{"formula": "In4 S1 Se2 Te1", "case": "ultrathin sheet", "xc": "PBEsol", "unit cell dimension a [Å]": 4.037, "unit-cell edge length b [Å]": 6.964, "⟨dNN⟩ [Å]": 2.623, "thickness excluding van der Waals radii [Å]": 5.566}
{"formula": "Al4 P1 Sb3", "sg": "P-43m, cubic", "case": "-2% biaxial strain in the (001) plane", "xc": "HSE06@PBE", "calculated lowest direct bandgap [eV]": 1.357}
{"formula": "Cd4 S3 Se1", "sg": "R3m, rhombohedral", "case": "+1% biaxial strain in the (0001) plane", "xc": "PBE+D3(BJ)", "effective mass of electrons [m_0]": 0.09}
{"formula": "C1 Pb2 Si1", "sg": "Pmm2, orthorhombic", "xc": "rev-vdW-DF2", "longest Pb–X distance (X = first-shell neighbor) [Å]": 3.172}
{"formula": "rutile TiO2", "sg": "P42/mnm", "case": "-2% biaxial strain in the (001) plane", "xc": "GFN1-xTB (tight binding)", "volume [Å^3/atom]": 9.0, "observed": "unstrained TiO2 (P42/mnm): volume = 10.39 Å³/atom (diffraction)"}
{"formula": "rock-salt BaS", "sg": "Fm-3m, cubic", "case": "+1% uniaxial strain along [110]", "xc": "PBEsol", "strain energy [meV per atom]": 0.464, "tension-positive uniaxial stress [GPa]": 0.560}
{"formula": "2H-SiC", "case": "+1.5% biaxial strain in the (0001) plane", "xc": "GW (G0W0 from PBE)", "calculated lowest direct bandgap [eV]": 4.744, "observed": "unstrained SiC (cubic, F-43m): smallest direct gap = 6.0 eV (300 K)"}
{"formula": "CdZnTe2", "sg": "P3m1", "case": "+1.6% biaxial strain in the (0001) plane, other dimensions held", "xc": "PBE+D3(BJ)", "orientationally averaged effective hole mass (harmonic average) [m_0]": 0.203}
{"formula": "Al1 N2 Sc1", "sg": "R-3m, rhombohedral", "xc": "PBE", "calculated lowest direct bandgap [eV]": 2.575}
{"formula": "As1 Ga2 P1", "sg": "P3m1, trigonal", "case": "P3m1 order with 33% unlike pairs", "xc": "PBEsol", "remark": "doubtful: it includes the strain energy of another functional's geometry", "enthalpy of formation [eV atom⁻¹]": -0.34}
{"formula": "Cd1 O2 Zn1", "sg": "P4/mmm, tetragonal", "case": "at 6 GPa", "xc": "PBE", "calculated band gap Eg [eV]": 0.00}
{"formula": "B2 Ho1", "sg": "P6/mmm, hexagonal", "xc": "PBE", "magnetic moment per atom [μB per atom]": 1.26, "observed": "net moment = 3 μB/atom (in a field of 5 T, at 2 K, by magnetisation, on a single crystal)"}
{"formula": "Ca3BiVO7", "sg": "I4mm", "xc": "PBE", "enthalpy of formation [eV atom⁻¹]": -2.20}
{"formula": "S1 Se1 W1", "case": "ultrathin sheet", "xc": "HSE03", "remark": "doubtful", "electron affinity [eV]": 3.84}
{"formula": "Mn3Ru3In2C2", "sg": "P4mm", "xc": "PBE", "magnetic moment per atom [μB per atom]": 0.74}
{"formula": "Al1 Ga1 Sb2", "sg": "P-4m2, tetragonal", "xc": "PBE", "θD from elastic constants [K]": 264.6}
{"formula": "Mo1 O9 Ru1 W1", "sg": "P4mm, tetragonal", "xc": "SevenNet-0 (machine-learned potential)", "volume [Å^3/atom]": 14.3}
{"formula": "GaAl2PAs2", "sg": "P3m1", "case": "-3.6% biaxial strain in the (0001) plane", "xc": "PBEsol", "εzz (z normal to the (0001) plane) [%]": 1.962}
{"formula": "Mo1 S1 Se3 Sn1", "sg": "P3m1, trigonal", "xc": "PBE+D3(BJ)", "electronic density of states near the Fermi level (within about 0.2 eV) [states/eV per atom]": 0.194}
{"formula": "Si1 Ti1", "sg": "F-43m, cubic", "case": "at 12 GPa", "xc": "RPBE", "remark": "without LO-TO splitting", "highest optical phonon frequency at Γ [cm⁻¹]": 373}
{"formula": "Ga7Te10", "sg": "R32", "case": "+2% biaxial strain in the (0001) plane", "xc": "PBE", "volume [Å^3/atom]": 34.5, "observed": "unstrained Ga7Te10 (R32): volume = 31.10 Å³/atom (diffraction)"}
{"formula": "ZnAl2O4 spinel", "sg": "Fd-3m, cubic", "case": "+1.2% biaxial strain in the (001) plane", "xc": "HSE06@PBE", "calculated band gap Eg [eV]": 5.89}
{"formula": "Co1 Ge1 Pt1 Si1", "sg": "P21/m, monoclinic", "xc": "AM05", "volume [Å^3/atom]": 13.8}
{"formula": "Cd1 Se2 Zn1", "sg": "P3m1, trigonal", "case": "at 2 GPa", "xc": "PBEsol", "remark": "without LO-TO splitting", "highest optical phonon frequency at Γ [cm⁻¹]": 221}